First-principles data

crystal; symmetry; observed; theory; result
intermetallic Sc3AgAu2Al3; P31c, trigonal; -; PET-OMAD-S (machine-learned potential); "modulus of rigidity (Hill average) 40.76 GPa; isotropic Young's modulus in the Voigt–Reuss–Hill (VRH) scheme 107.7 GPa; maximum zone-centre vibrational frequency of the computational cell 299.9 cm-1; Poisson's ratio (Hill) 0.321; polycrystalline longitudinal sound velocity 4.601 km/s; aggregate shear-wave velocity VS 2.364 km/s"
intermetallic MgLaAu2Zn2; P-3m1, trigonal; -; MACE-MPA-0 (machine-learned potential); "modulus of rigidity (Hill average) 25.59 GPa; isotropic Young's modulus in the Voigt–Reuss–Hill (VRH) scheme 68.26 GPa; stiffness matrix element C11 122.1 GPa; stiffness matrix element C12 67.18 GPa; stiffness matrix element C13 41.57 GPa; stiffness matrix element C33 88.26 GPa"
intermetallic ZrTaAu8; Cmmm, orthorhombic; -; PET-OMAD-S (machine-learned potential); "modulus of rigidity (Hill average) 29.01 GPa; isotropic Young's modulus in the Voigt–Reuss–Hill (VRH) scheme 82.08 GPa; maximum zone-centre vibrational frequency of the computational cell 206.3 cm-1; Poisson's ratio (Hill) 0.415; polycrystalline longitudinal sound velocity 3.358 km/s; aggregate shear-wave velocity VS 1.281 km/s"
CaSnO3; Cmcm; "CaSnO3 (Pnma): shear modulus 88 GPa (powder, ultrasonic interferometry); CaSnO3 (orthorhombic, Pnma): longitudinal speed of sound 6.97 km/s (polycrystal); CaSnO3 (perovskite structure, Pnma): transverse speed of sound 3.87 km/s (polycrystal)"; DFT (r2SCAN); "modulus of rigidity (Hill average) 78.30 GPa; isotropic Young's modulus in the Voigt–Reuss–Hill (VRH) scheme 199.9 GPa; Poisson's ratio (Hill) 0.277; polycrystalline longitudinal sound velocity 6.707 km/s; aggregate shear-wave velocity VS 3.727 km/s; Debye temperature from elastic wave velocities 537.1 K"
Sc4PdNi3; R-3m; -; PET-OMat-S (machine-learned potential); "modulus of rigidity (Hill average) 36.51 GPa; isotropic Young's modulus in the Voigt–Reuss–Hill (VRH) scheme 98.21 GPa; stiffness matrix element C11 158.9 GPa; stiffness matrix element C12 83.20 GPa; stiffness matrix element C13 75.80 GPa; stiffness matrix element C33 162.9 GPa"
CdIn2SnAs3P; Cm; -; DFT-PBEsol; "modulus of rigidity (Hill average) 26.41 GPa; isotropic Young's modulus in the Voigt–Reuss–Hill (VRH) scheme 68.72 GPa; maximum zone-centre vibrational frequency of the computational cell 310.8 cm-1; mixing energy relative to CdIn2SnAs4 and CdIn2SnP4 in the I-42m structure 2.403 meV per atom; Poisson's ratio (Hill) 0.301; polycrystalline longitudinal sound velocity 4.133 km/s"
HfTiNi2GaBi; Fdd2, orthorhombic; -; SevenNet-l3i5 (machine-learned potential); "modulus of rigidity (Hill average) 29.75 GPa; isotropic Young's modulus in the Voigt–Reuss–Hill (VRH) scheme 82.20 GPa; maximum zone-centre vibrational frequency of the computational cell 251.5 cm-1; mixing energy relative to Hf2Ni2GaBi and Ti2Ni2GaBi in the I-42d structure 12.53 meV per atom; Poisson's ratio (Hill) 0.381; polycrystalline longitudinal sound velocity 4.050 km/s"
RhAsSe; P213, cubic; -; DFT (r2SCAN); "modulus of rigidity (Hill average) 92.30 GPa; isotropic Young's modulus in the Voigt–Reuss–Hill (VRH) scheme 227.8 GPa; stiffness matrix element C11 304.9 GPa; stiffness matrix element C12 61.87 GPa; stiffness matrix element C44 76.70 GPa; Poisson's ratio (Hill) 0.234"
intermetallic Ag4Al; I4/m, tetragonal; -; EAM (force field); "modulus of rigidity (Hill average) 30.07 GPa; isotropic Young's modulus in the Voigt–Reuss–Hill (VRH) scheme 81.82 GPa; stiffness matrix element C11 130.9 GPa; stiffness matrix element C12 77.56 GPa; stiffness matrix element C13 86.12 GPa; stiffness matrix element C33 119.3 GPa"
CdGa2GeN4; I-42m, tetragonal; -; DFT (r2SCAN); "modulus of rigidity (Hill average) 91.02 GPa; isotropic Young's modulus in the Voigt–Reuss–Hill (VRH) scheme 233.6 GPa; stiffness matrix element C11 261.5 GPa; stiffness matrix element C12 139.3 GPa; stiffness matrix element C13 146.0 GPa; stiffness matrix element C33 233.1 GPa"
titanium vanadium germanide Ti2VGe2; P4/mbm, tetragonal; -; SevenNet-0 (machine-learned potential); "modulus of rigidity (Hill average) 35.76 GPa; isotropic Young's modulus in the Voigt–Reuss–Hill (VRH) scheme 98.07 GPa; stiffness matrix element C11 173.7 GPa; stiffness matrix element C12 127.3 GPa; stiffness matrix element C13 103.9 GPa; stiffness matrix element C33 142.1 GPa"
Li4Tl2ICl5; I-42m; -; HISS; "modulus of rigidity (Hill average) 8.15 GPa; isotropic Young's modulus in the Voigt–Reuss–Hill (VRH) scheme 21.67 GPa; maximum zone-centre vibrational frequency of the computational cell 425.1 cm-1; mixing energy relative to Li2TlI3 and Li2TlCl3 in the P-4m2 structure 30.11 meV per atom; Poisson's ratio (Hill) 0.329; polycrystalline longitudinal sound velocity 2.799 km/s"
intermetallic La2Zn3Al6; P-62m, hexagonal; -; PET-OMat-S (machine-learned potential); "modulus of rigidity (Hill average) 48.95 GPa; isotropic Young's modulus in the Voigt–Reuss–Hill (VRH) scheme 119.2 GPa; stiffness matrix element C11 142.3 GPa; stiffness matrix element C12 34.80 GPa; stiffness matrix element C13 39.30 GPa; stiffness matrix element C33 121.4 GPa"
vanadium molybdenum boride V3MoB4; Pm, monoclinic; -; SevenNet-0 (machine-learned potential); "modulus of rigidity (Hill average) 97.49 GPa; isotropic Young's modulus in the Voigt–Reuss–Hill (VRH) scheme 262.0 GPa; maximum zone-centre vibrational frequency of the computational cell 692.6 cm-1; mixing energy relative to VB and MoB in the Pnma structure 16.68 meV per atom; Poisson's ratio (Hill) 0.344; polycrystalline longitudinal sound velocity 8.009 km/s"
In5GaAl4P6Sb4; Cm, monoclinic; -; PET-OMat-S (machine-learned potential); "modulus of rigidity (Hill average) 27.04 GPa; isotropic Young's modulus in the Voigt–Reuss–Hill (VRH) scheme 69.40 GPa; maximum zone-centre vibrational frequency of the computational cell 414.8 cm-1; mixing energy relative to In3Al2P3Sb2 and Ga3Al2P3Sb2 in the R3m structure 10.82 meV per atom; Poisson's ratio (Hill) 0.283; Vickers hardness (empirical model) 4.083 GPa"
Mo2SSe2Te; Cm; -; PET-OMAD-S+D3(BJ) (machine-learned potential); "modulus of rigidity (Hill average) 42.30 GPa; isotropic Young's modulus in the Voigt–Reuss–Hill (VRH) scheme 105.4 GPa; Poisson's ratio (Hill) 0.245"